Al2O3 (R-3), +2% uniaxial strain along [0001]; PBE+D3(BJ) (remark: without LO-TO splitting); highest optical phonon frequency at Γ 717 cm-1; vs expt.: unstrained Al2O3 (corundum, R-3c): highest zone-centre phonon = 751 cm⁻¹ (ceramic, Raman backscattering)
Nb2WMoS8 (Pmm2); PBE+D3(BJ) (remark: without LO-TO splitting); highest optical phonon frequency at Γ 421 cm-1
In6P5As (No. 146); GFN1-xTB (tight binding) (remark: without LO-TO splitting); highest optical phonon frequency at Γ 340 cm-1
Ge2SSe, two-dimensional (2D) nanosheet, -1% biaxial strain in its plane; r2SCAN meta-GGA (remark: doubtful: it relaxed to a cell whose proportions differ from the given one's by over 8%; without LO-TO splitting); highest optical phonon frequency at Γ 344 cm-1
Si3Sn (No. 115); GFN1-xTB (tight binding) (remark: without LO-TO splitting); highest optical phonon frequency at Γ 455 cm-1
CoCu (P-6m2); SevenNet-0 (machine-learned potential) (remark: without LO-TO splitting); highest optical phonon frequency at Γ 248 cm-1
GeSiO4 (No. 4), -1.5% biaxial strain in the (001) plane; PET-OMat-S (machine-learned potential) (remark: without LO-TO splitting); highest optical phonon frequency at Γ 1128 cm-1
chalcopyrite AgGaS2 (I-42d), started as I-42d; DFT (PBE) (remark: without LO-TO splitting); highest optical phonon frequency at Γ 332 cm-1; vs expt.: highest zone-centre phonon = 368 cm⁻¹ (a transverse E mode)
Ba2CaSn3O9 (P-3m1); rigid-ion Morse (force field) (remark: without LO-TO splitting); highest optical phonon frequency at Γ 831 cm-1
MoSSe, two-dimensional (2D) nanosheet, +1.5% biaxial strain in its plane; PET-OMat-S (machine-learned potential) (remark: without LO-TO splitting); highest optical phonon frequency at Γ 410 cm-1
CsBr (Fm-3m), on the lattice of CsCl; PBE+D3(BJ) (remark: without LO-TO splitting); highest optical phonon frequency at Γ 96 cm-1; vs expt.: unstrained CsBr (Pm-3m): highest zone-centre phonon = 76.39 cm⁻¹ (measured phonon dispersion)
AlGa2N3 (No. 156), +3% biaxial strain in the (0001) plane; MACE-MPA-0+D3(BJ) (machine-learned potential) (remark: without LO-TO splitting); highest optical phonon frequency at Γ 732 cm-1